DFT results

Calculations on Rb3K3TeS2Se3 (R3) (under uniaxial strain of -0.75% in the [1-100] direction) with PET-OMat-S (machine-learned potential) yield a volume of 38.3 Å³ per atom. Calculations on Zr5Ga (P4/mmm) with MACE-MPA-0 (machine-learned potential) yield a formation energy of -0.16 eV per atom. Calculations on Ta2O5 (C2/m) (at 3 GPa) with r²SCAN (remark: without LO-TO splitting) yield a highest zone-center phonon of 997 cm⁻¹. Calculations on ScGaAlN3 (Imm2) (pressurized to 2.5 GPa) with HSE06 yield a computed smallest direct gap of 3.380 eV. With r²SCAN, we obtain for Zr2Ti2CN (Cmmm) a mean distance from Ti to its 3 nearest neighbours of 2.127 Å. With r²SCAN, we obtain for ordered Sr0.5Ca0.5SnO3 (Amm2) a formation energy of -2.44 eV per atom. With rev-vdW-DF2, we obtain for Y2PdTe (R3m) a volume of 27.2 Å³ per atom. Experiment gives unstrained SiC (24-layer polytype, R3m) a volume of 10.37 Å³/atom (diffraction). Calculations on 4H-SiC (P63mc) (-1.5% biaxial strain in the (10-10) plane) with GFN1-xTB (tight binding) yield a volume of 11.0 Å³ per atom.